Crystal & Space group & Case & lab value & Method & Remark & Result \\
\hline
IrTeF & P3m1 & - & - & DFT-r2SCAN & - & computed band gap 1.0 eV \\
Cu2SnIn & P-3m1 & m/n superlattice, m = 2, n = 2 & - & DFT-r2SCAN & - & volume 18 Å^3/atom \\
RbO & Cmce & - & - & PBE0 & - & median photon energy hν for optical transitions 13.74 eV \\
CoTa & Pm-3m & - & - & DFT-r2SCAN & not the ground state & net magnetic moment μ 0.9 μB per atom \\
Cr2Ta & Fd-3m & - & - & DFT-r2SCAN & - & D(E) averaged from about 0.4 eV below to about 0.4 eV above E_F 0.955 states/eV per atom \\
cubic perovskite AlYO3 & - & - & - & TASK & - & electron band mass 0.50 m_e \\
Y2ScGaC & P4/mmm & - & - & DFT-PBEsol & - & D(E) averaged from about 0.4 eV below to about 0.4 eV above E_F 0.409 states/eV per atom \\
Au8PdAgSr2 & P-6m2 & m/n superlattice, m = 1, n = 1 & - & DFT-r2SCAN & doubtful: differences from other cells or methods may come from unequal k-meshes, smearings or other settings & lattice parameter along the a axis 5.625 Å; c-axis length 9.194 Å; Pd–neighbour distance averaged over the 6 closest atoms 2.797 Å; Ag–neighbour distance averaged over the 6 closest atoms 2.822 Å \\
cubic ZrCaO3 & - & - & volume = 12.99 Å³/atom (diffraction) & SOGGA11-X & - & volume 14 Å^3/atom \\
NbWS4 & P-6m2 & - & - & r²SCAN+D3(BJ) & - & formation enthalpy -1.1 eV per atom \\
Cu2AuS2 & I4/mmm & - & - & PBEsol+SOC & - & computed band gap 0.0 eV \\
YNi2Sb & P63/mmc & - & - & DFT-r2SCAN & - & formation enthalpy -0.6 eV per atom \\
Cu2Co8WTa & P-4m2 & m/n superlattice, m = 2, n = 2 & - & DFT-PBEsol & - & D(E) averaged from about 0.4 eV below to about 0.4 eV above E_F 1.363 states/eV per atom; spin polarization near the Fermi level -6.07 %; largest on-site spin moment 0.413 μ_B \\
AuKRbP & Ama2 & - & - & DFT-PBEsol & doubtful: two programs disagree under PBEsol & hole conductivity effective mass (directional harmonic mean) 1.626 m_e \\
AlTiZrHfN & Amm2 & m/n superlattice, m = 1, n = 1 & - & vdW-DF3-opt2 & doubtful: it includes the strain energy of another functional's geometry & formation enthalpy -1.1 eV per atom \\
BiAu4In2Sb & Amm2 & m/n superlattice, m = 2, n = 2 & - & PET-OMAD-S (machine-learned potential) & - & volume 22 Å^3/atom \\